Simulation summary

When ZrMoS4 (space group #59) is calculated with HSE06+D3(BJ), the compression modulus is 59 GPa. We ran MACE-MPA-0 (machine-learned potential) on CaZnCu (space group P4/nmm) and found that its compression modulus is 39 GPa. When TiZrO4 (space group Pmc21) is calculated with GGA-PBEsol, the compression modulus is 34 GPa. Experimentally, TiZrO4 (columbite-type (alpha-PbO2), disordered cations, Pbcn) has a bulk modulus of 144 GPa (ceramic, 300 K, high-pressure x-ray diffraction). When LuSc2In2N5 (space group #44) is calculated with PET-OMat-S (machine-learned potential), the compression modulus is 178 GPa. We ran SevenNet-l3i5 (machine-learned potential) on ZnCdCu4O6 (space group #25) and found that its compression modulus is 69 GPa. We ran HSE06 on Ga3Ge (space group #225) and found that its compression modulus is 60 GPa. We ran CHGNet 0.3.0 (machine-learned potential) on SbScO3 (space group #160) and found that its compression modulus is 38 GPa. When Ti4MoWAl6 (space group #12) is calculated with HISS, the compression modulus is 146 GPa. When HgInPSe (space group #160) is calculated with r²SCAN, the compression modulus is 58 GPa. We ran PET-MAD-S 1.6+D3(BJ) (machine-learned potential) on AcZn2PN4 (space group I-42m) and found that its compression modulus is 168 GPa. When ZnScGaSe3Te (space group #1) is calculated with GGA-PBEsol, the compression modulus is 29 GPa. When AuInTeSe (space group #1) is calculated with PET-OMAD-S (machine-learned potential), the compression modulus is 25 GPa. When Cd2Hg2S3Se (space group #25) is calculated with Stillinger-Weber (force field), the compression modulus is 61 GPa. When CoNiFe (space group #44) is calculated with EAM (force field), the compression modulus is 156 GPa. As measured, CoNiFe (alloy, Fm-3m) has a bulk modulus of 177 GPa (from single-crystal sound velocities). We ran GGA-PBEsol on Ta2Mo2CN (space group Pm) and found that its compression modulus is 282 GPa. When L12 Ti3Al (space group Pm-3m) is calculated with PET-OMAD-S (machine-learned potential), the compression modulus is 104 GPa. Experiment gives Ti3Al (P63/mmc) a bulk modulus of 113 GPa. When Sc3CPb (space group #221) is calculated with GGA-PBEsol, the compression modulus is 105 GPa. When Sc2CuAl3 (space group #8) is calculated with GGA-PBEsol, the compression modulus is 90 GPa. When Hg3Zn2SeTe4 (space group #160) is calculated with PET-OMAD-S (machine-learned potential), the compression modulus is 45 GPa. We ran HSE06 on HfTiSn2C4 (space group #156) and found that its compression modulus is 153 GPa. We ran PET-OMat-S (machine-learned potential) on MoPdGeSi (space group #31) (remark: doubtful: it relaxed to a cell whose proportions differ from the given one's by over 8%) and found that its compression modulus is 150 GPa. When LuCuOTe (space group #129) is calculated with GGA-PBEsol, the compression modulus is 87 GPa. When Sc3In2Al2N7 (space group #166) is calculated with PBE0, the compression modulus is 224 GPa. We ran PET-OMat-S (machine-learned potential) on ordered BaS0.8Se0.2 (space group #12) and found that its compression modulus is 40 GPa.